Q: What does GGA-PBEsol give for a (11-20)-oriented surface of ordered Ga0.25Al0.75N [P3m1] (4.7 Å slab)?
A: The EA is 3.65 eV.

Task: estimate the DFT-LDA result for a (1 1 0)-oriented surface of chalcopyrite MgSnAs2 (8.7 Å slab).
Answer: EA 4.48 eV

Q: What does PBE+D3(BJ) give for a sheet of MgSn2O3 [Cmme] (1 layer)?
A: The EA is 2.62 eV.

Task: estimate the GGA-PBE result for a (0 0 1)-oriented surface of GaScO3 [C2/m] (11.7 Å slab).
Answer: EA 4.06 eV

Q: What does GGA-PBE give for the (001) surface of rock-salt SnSe [Fm-3m] (11.9 Å film)?
A: The EA is 3.79 eV.
In experiments on SnSe (orthorhombic (GeS-type, Pnma)), the electron affinity is 4.03 eV ((100) face, photoemission plus optical absorption).

Q: What does GGA-PBEsol give for a (1 1 0)-oriented surface of chalcopyrite magnesium silicon arsenide [I-42d] (4.2 Å slab)?
A: The EA is 4.27 eV.

Task: estimate the PBEsol+D3(BJ) result for a (11-20)-oriented surface of ordered Mg0.2Zn0.8S [R3m] (5.7 Å slab).
Answer: EA 3.38 eV

Q: What does DFT-LDA give for a sheet of SbBr3 [R-3] (1 layer)?
A: The EA is 4.23 eV.

Task: estimate the WC result for a (0 0 1)-oriented surface of rutile-type manganese(II) fluoride (8.3 Å slab) (remark: not the ground state).
Answer: EA 2.87 eV

Task: estimate the GGA-PBEsol result for the (110) surface of zinc-blende GaAs [F-43m] (12.1 Å film).
Answer: EA 4.11 eV
As measured, the (110) surface of GaAs (F-43m) has an electron affinity of 4.07 eV (single crystal, (110) face, photoelectric threshold minus gap).

Task: estimate the GGA-PBE result for the (11-20) surface of Cd3HgSeTe3 [R3m] (6.8 Å film).
Answer: EA 3.58 eV

Q: What does GGA-PBEsol give for a (11-20)-oriented surface of ordered PbS0.6Se0.4 [R-3m] (4.2 Å slab)?
A: The EA is 3.18 eV.

Q: What does PBE+D3(BJ) give for a sheet of ordered WS1.5Se0.5 [Pmn2_1] (3L) (remark: doubtful)?
A: The EA is 4.70 eV.

Q: What does GGA-PBE give for a (1 0 0)-oriented surface of alpha-PbO2-type germanium dioxide (6.5 Å slab)?
A: The EA is 6.28 eV.

Q: What does GGA-PBE give for a (0 0 1)-oriented surface of ordered Ge0.5Si0.5O2 [P2_1/c] (7.0 Å slab)?
A: The EA is 4.27 eV.

Task: estimate the GGA-PBEsol result for a (11-20)-oriented surface of CuPt-ordered InAs0.5Sb0.5 (6.7 Å slab).
Answer: EA 4.54 eV